Simulation summary

[PBE+U] CoZrTa2O8 (cobalt zirconium tantalum oxide) (P2): magnetization M = 0.25 μB per atom
[PW91] Fe4P (iron phosphide) (Pm-3m): magnetization M = 1.55 μB per atom
[PBEsol] Pt5CoSi2Ge (Pm), +1% biaxial strain in the (001) plane: magnetization M = 0.06 μB per atom
[PBEsol] SnSrRu2O6 (tin strontium ruthenium oxide) (Imm2): magnetization M = 0.20 μB per atom
[rev-vdW-DF2] CdI2-type FeBr2 (P-3m1): magnetization M = 1.33 μB per atom; vs observed: saturation moment per atom = 1.416 μB (in a saturating field, 4.2 K, magnetization above the metamagnetic transition at 3.15 T)
[PBE] TaCrC2 (tantalum chromium carbide) (P4/mmm), at a pressure of 5 GPa: magnetization M = 0.51 μB per atom
[PBE+rVV10L] VO2(R), under biaxial strain of +2.4% in the (110) plane: magnetization M = 0.33 μB per atom
[WC] FeN (Fm-3m) (remark: not the ground state): magnetization M = 0.90 μB per atom